Simulation summary

L10 FeNi was studied in TPSS, where its total magnetic moment per atom equals 1.63 Bohr magnetons per atom. As measured, Fe0.5Ni0.5 (alloy, Fm-3m) has a saturation moment per atom of 1.56 μB (single crystal, 300 K, disordered, volume magnetization).

Within r2SCAN, Pd₃NiCo₄Si₄ (I4̄2m) is found to have a total magnetic moment per atom of 0.40 Bohr magnetons per atom.

Nd₃LaBa₄N₄ (I4mm) was studied in PBEsol, where its total magnetic moment per atom equals 0.77 Bohr magnetons per atom.

Within LDA+SOC, RhMnTe (F4̄3m) is found to have a total magnetic moment per atom of 1.33 Bohr magnetons per atom.

Within WC, Co₂LaAs₂ (Fmmm) is found to have a total magnetic moment per atom of 0.35 Bohr magnetons per atom. Experiment gives Co2LaAs2 (I4/mmm) a saturation moment per atom of 0.2 μB (single crystal, 2 K, magnetization against field).

Within LDA+SOC, SnCo₄Zr (F4̄3m) is found to have a total magnetic moment per atom of 0.45 Bohr magnetons per atom.

Within LDA, CdMnS2 (Pmm2) (remark: not the ground state) is found to have a total magnetic moment per atom of 1.25 Bohr magnetons per atom.

PtCo₃ (Pm3̄m) was studied in HSE06 (remark: doubtful: the cell isn't fully relaxed), where its total magnetic moment per atom equals 1.60 Bohr magnetons per atom.

manganese metastannate (R3̄) (in the unit cell of MgSnO₃) was studied in r2SCAN+rVV10, where its total magnetic moment per atom equals 1.00 Bohr magnetons per atom.

Within LDA, Ir₃CoW₂ (R3̄m) (remark: not the ground state) is found to have a total magnetic moment per atom of 0.17 Bohr magnetons per atom.

Within r2SCAN, NiCu₂Ir₂ (R3̄m) (in the unit cell of Ir₂Cu₂Pd) is found to have a total magnetic moment per atom of 0.12 Bohr magnetons per atom.

MnMgP (P4/nmm) was studied in HSE06, where its total magnetic moment per atom equals 1.33 Bohr magnetons per atom.